First-principles data

magnesium metagermanate (MgGeO₃) (space group P4mm, no. 99), at 1.5 gigapascals; revPBE+D3(BJ); volume per atom: 11 Å³/atom [measured: MgGeO3 (C2/c) at ambient pressure: volume 10.88 Å³/atom (293 K, diffraction)]
Ge₅SiN₈ (space group F-43m, no. 216), +1% biaxial strain parallel to (111); DFT-PBE; volume per atom: 10 Å³/atom
Ti₃ZrSi₃Ge (space group Pm, no. 6), -1.5% biaxial strain parallel to (001); PET-OMat-S (machine-learned potential); volume per atom: 16 Å³/atom
silica (SiO₂) (space group I-4m2, no. 119); DFT-PBEsol; volume per atom: 21 Å³/atom [measured: SiO2 (P3121): volume 12.62 Å³/atom (diffraction)]